Hg19As10Br18 (P-1): calculated and measured properties

Volume. Calculations give 28.2 Å³/atom with r²SCAN+rVV10. In the lab it is 27.90 Å³/atom (diffraction).